DFT results

CrCo7 (P4/mmm) (+3% biaxial strain in the (001) plane) was studied in DFT-r2SCAN (remark: doubtful), where its volume equals 11.4 Å³/atom. Within MACE-MPA-0 (machine-learned potential), RbCrVCl6 (P-31c) (+1.5% biaxial strain in the (0001) plane) is found to have a volume of 29.8 Å³/atom. PbSn2Mg2Te5 (I4mm) (+3% uniaxial strain along [110]) was studied in DFT-PBEsol, where its volume equals 30.5 Å³/atom. ordered In$_{0.5}$Ga$_{0.5}$P$_{0.5}$As$_{0.5}$ (Pmm2) ((001) plane strained biaxially by -0.8%) was studied in PET-OMAD-S (machine-learned potential), where its volume equals 23.8 Å³/atom. Measurements on unstrained CuO2Sc (R-3m) find a volume of 12.75 Å³/atom (diffraction). delafossite CuO$_2$Sc (R-3m) ((0001) plane strained biaxially by +3%) was studied in CHGNet 0.3.0 (machine-learned potential), where its volume equals 13.6 Å³/atom. Within optB88-vdW, Pt$_3$S$_8$Sn (C2/m) is found to have a volume of 20.2 Å³/atom. Cs2NaLaF6 (I4/m) was studied in DFT-r2SCAN, where its volume equals 19.8 Å³/atom. Within DFT-PBEsol, Al$_3$Ru$_7$ (C2/m) is found to have a volume of 13.5 Å³/atom. Within DFT-PBEsol, In7P4As3 (R3m) (R3m order with 43% unlike pairs) is found to have a volume of 26.6 Å³/atom. Ge$_3$Pd$_4$Ti (I4/mmm) was studied in DFT-HSE06, where its volume equals 15.3 Å³/atom. Within DFT-r2SCAN, Sr2ScAuO6 (Fm-3m) is found to have a volume of 13.0 Å³/atom. Within DFT-r2SCAN, AuMnZr$_6$ (Cmmm) is found to have a volume of 20.5 Å³/atom.